DFT results

## DyReB2 [Pnma]
PBE results
bulk modulus K: 207 GPa

## LiNdS2 [R-3m]
r²SCAN results
bulk modulus K: 46 GPa

## ScFe2P2 [I4/mmm]
r²SCAN results
bulk modulus K: 192 GPa

## GdOs3BeB [P63/mmc]
r²SCAN results
bulk modulus K: 233 GPa

## TaVNi2B6 [Amm2]
r²SCAN results
bulk modulus K: 266 GPa

## YHfSn [Pnma]
r²SCAN results
bulk modulus K: 84 GPa

## KScS2 [P63/mmc]
r2SCAN+rVV10 results
bulk modulus K: 56 GPa

## NaAl(CO3)2 [R-3c]
r²SCAN results
bulk modulus K: 80 GPa

## V12S7 [P-6]
PBE results
bulk modulus K: 190 GPa

## NiHfCl6 [R-3]
r2SCAN+U results
bulk modulus K: 31 GPa

## LiYCu2P2 [P-3m1]
r²SCAN results
bulk modulus K: 94 GPa

## Co2Ni3Ga6 [P4/mmm]
r²SCAN results
bulk modulus K: 156 GPa

## iron ludwigite (Fe3O2(BO3)) [Pbam]
r2SCAN+U results
bulk modulus K: 172 GPa

## TiMoB2 [Amm2]
r²SCAN results
bulk modulus K: 276 GPa

## SrRh4SnAs2 [P4/mmm], no spin
r²SCAN results
bulk modulus K: 102 GPa

## U8O19 [P63/mcm]
r2SCAN+U results
bulk modulus K: 141 GPa

## HoV2B6 [P6/mmm]
PBE results
bulk modulus K: 237 GPa

## Li2CO3 [C2]
r2SCAN+rVV10 results
bulk modulus K: 63 GPa
lab value: Li2CO3 (C2/c): bulk modulus 31.5 GPa (powder, high-pressure neutron diffraction)

## Gd3Au4Bi4 [P-43m]
r²SCAN results
bulk modulus K: 60 GPa

## Bi2O3 [P213]
r2SCAN+rVV10 results
bulk modulus K: 43 GPa
lab value: Bi2O3 (alpha, monoclinic, P21/c): bulk modulus 85.4 GPa (powder, 300 K, high-pressure synchrotron XRD)

## VCoAl5 [P4/mmm]
r²SCAN results
bulk modulus K: 120 GPa

## ZrCo4P2 [P42/mnm]
r²SCAN results
bulk modulus K: 202 GPa

## Ga3O3(PO4) [R3m]
r²SCAN results
bulk modulus K: 174 GPa

## BeB2O4 [Pc]
r²SCAN results
bulk modulus K: 210 GPa

## LiYTe2 [I41/amd]
r²SCAN results
bulk modulus K: 38 GPa

## GdScS3 [Pnma]
r²SCAN results
bulk modulus K: 80 GPa

## MgHfN2 [I41/amd]
r²SCAN results
bulk modulus K: 206 GPa

## TaOsGe [Ima2]
r²SCAN results
bulk modulus K: 247 GPa

## HgGeF6 [R-3]
r2SCAN+rVV10 results
bulk modulus K: 39 GPa

## RbB5C [I4/mmm]
r²SCAN results
bulk modulus K: 152 GPa

## cubic LaMnO3
r²SCAN results
bulk modulus K: 194 GPa
lab value: LaMnO3 (orthorhombic perovskite, Pnma): bulk modulus 100 GPa (300 K, synchrotron powder XRD in diamond anvil cell)

## Os3Ir2Be3B [Amm2]
r²SCAN results
bulk modulus K: 302 GPa